First-principles data

## cubic cadmium(II) telluride (Pm-3n, no. 223)
GGA-PBE results
magnetization M: 0.0 μB/atom

## SrNi3Ga2 (P6/mmm)
r²SCAN results
theoretical density: 7.14 g/cm^3
E_hull (compound itself excluded from the hull): -14 meV/atom
energy of cohesion: 3.96 eV per atom
DOS at the Fermi level: 0.25 per eV per atom

## monoclinic LiYS₂ (C2/m, no. 12)
HSE results
cell volume per atom: 20 Å³ per atom

## Cs3CoI5 (P63mc)
GGA-PBE results
cell volume per atom: 59 Å³ per atom
measured: Cs3CoI5 (Pnma): volume = 47.30 Å³/atom (diffraction)

## cubic CaMgNiH₄ (P2₁3, no. 198)
r²SCAN+rVV10 results
magnetization M: 0.0 μB/atom

## hexagonal IrBeB (P6₃mc, no. 186)
r²SCAN results
cell volume per atom: 10 Å³ per atom

## tetragonal KEu₂InS₄ (I-42m, no. 121)
r²SCAN+rVV10 results
ΔEf: -1.7 eV per atom

## tetragonal Cs₂NaLiSe₄ (I-42m, no. 121)
r²SCAN results
cell volume per atom: 35 Å³ per atom

## orthorhombic Li₂VI₄ (Cmmm, no. 65)
r²SCAN+rVV10 results
cell volume per atom: 29 Å³ per atom

## stannite CZGeS (I-42m, no. 121)
r²SCAN+rVV10 results
cell volume per atom: 18 Å³ per atom

## Ag17Te2 (P-3), no spin
r²SCAN+rVV10 results
cell volume per atom: 20 Å³ per atom

## cubic LuSF (P2₁3, no. 198)
GGA-PBE results
ΔEf: -2.9 eV per atom